Computed values

- Na<sub>4</sub>HF<sub>3</sub> (Pm-3m, no. 221): rev-vdW-DF2 E<sub>form</sub> -2.15 eV/atom
- WTe2 (Pmn21): PBE+D3(BJ) E<sub>form</sub> -0.08 eV/atom; vs observed: formation enthalpy -38 kJ/mol (single crystal, 298.15 K, fluorine combustion calorimetry)
- sodium tantalate (R3c, no. 161): LDA E<sub>form</sub> -3.00 eV/atom; vs observed: NaTaO3 (orthorhombic perovskite, Pnma): formation enthalpy -1378 kJ/mol, or -2.856 eV/atom (powder, 298 K, oxide melt solution calorimetry with thermochemical cycle)
- LaCuNCl (R3m, no. 160): PET-OMat-S (machine-learned potential) E<sub>form</sub> -1.21 eV/atom
- SnGeO4 (Cmmm): r2SCAN (remark: doubtful: it includes the strain energy of another functional's geometry) E<sub>form</sub> -1.80 eV/atom
- SnGeSi<sub>2</sub>O<sub>8</sub> (P1, no. 1): PBEsol E<sub>form</sub> -2.20 eV/atom
- Ba2ZrTiO6 (P4mm): LDA (remark: doubtful: it includes the strain energy of another functional's geometry) E<sub>form</sub> -3.57 eV/atom
- HfZr<sub>2</sub>Ni<sub>3</sub>Al<sub>3</sub> (Amm2, no. 38): PBEsol E<sub>form</sub> -0.66 eV/atom
- PbGePBr (Pmn2<sub>1</sub>, no. 31): LDA (remark: doubtful: it includes the strain energy of another functional's geometry) E<sub>form</sub> -0.42 eV/atom
- ZrSn<sub>3</sub>Se<sub>3</sub>S<sub>5</sub> (P1, no. 1): PET-MAD-S 1.6+D3(BJ) (machine-learned potential) E<sub>form</sub> -0.81 eV/atom
- 1T-CrTe2 (P-3m1), sheet, 1 layer: PET-OMat-S (machine-learned potential) (remark: doubtful: it includes the strain energy of another functional's geometry) E<sub>form</sub> -0.19 eV/atom
- InGaAlAs3 (Imm2): PBEsol E<sub>form</sub> -0.30 eV/atom
- wurtzite GaAs (P63mc): SevenNet-l3i5 (machine-learned potential) E<sub>form</sub> -0.34 eV/atom; vs observed: GaAs (F-43m): formation enthalpy -87.7 kJ/mol (298 K, tin solution calorimetry)
- V<sub>3</sub>MoCo<sub>4</sub>Si<sub>4</sub> (P-43m, no. 215): PET-OMat-S (machine-learned potential) E<sub>form</sub> -0.49 eV/atom
- NiRhAs<sub>2</sub>Se<sub>6</sub> (C2, no. 5): rev-vdW-DF2 E<sub>form</sub> -0.18 eV/atom
- zirconium diselenide (P2<sub>1</sub>/c, no. 14): MACE-MPA-0 (machine-learned potential) E<sub>form</sub> -1.21 eV/atom